Task: estimate the DFT (r2SCAN) result for LiLu2Os [Fm-3m, no. 225].
Answer: cell volume per atom 19.2 Å^3/atom

Q: What does DFT (r2SCAN) give for strontium thiocyanate (Sr(SCN)2) [C2/c, no. 15]?
A: The cell volume per atom is 19.2 Å^3/atom.
Experiment gives it a volume of 19.12 Å³/atom (diffraction).

Q: What does DFT (r2SCAN) give for SrCdAs2O7 [P-1, no. 2]?
A: The formation energy is -1.87 eV per atom.

Task: estimate the HSE06 configuration-coordinate curves, with band edges from PBE+U shifted to HSE06 result for Sr incorporated in a 10-nanometer Ga17In19N36 film.
Answer: capture barrier for electrons 0.0374 eV

Q: What does DFT (PBE) give for H3CO–Si–Si–Br dimers at +1% strain?
A: The destabilization energy from strain and crowding is 0.09 eV per dimer.

Task: estimate the DFT (r2SCAN) result for LiBO2 [Pna21].
Answer: formation energy -2.56 eV per atom
In the lab, LiBO2 (P21/c) shows a formation enthalpy of -1019.2 kJ/mol (298.15 K).

Q: What does hybrid DFT (HSE06) give for KSrSb [Pnma, no. 62]?
A: The theoretical Eg^dir is 2.05 eV.

Task: estimate the PBEsol result for SiO2: α-quartz with 3 C and 1 H added, and 3 Si removed, in charge state +1, structure 706e89.
Answer: E − E_start -7.99 eV

Q: What does DFT (r2SCAN) give for CaPbO3 [Pnma]?
A: The magnetic moment per atom is 0.00 Bohr magnetons per atom.

Q: What does r2SCAN+rVV10 give for zavaritskite (bismuthyl fluoride)?
A: The theoretical energy band gap is 3.77 eV.
Experimentally, it has a band gap of 3.6 eV (direct).

Task: estimate the DFT (r2SCAN) result for WNiP [Pnma, no. 62].
Answer: density 12.42 g cm⁻³, E_hull (compound itself excluded from the hull) 90 meV atom⁻¹, cohesion energy 5.65 eV per atom and DOS at EF 0.81 per eV per atom

Q: What does DFT (r2SCAN) give for the (001) surface of V3Zn2Ga2Al5 [P4/mmm]?
A: The ΔE_ads of hydrogen calculated with this attempt's density functional is -0.34 eV.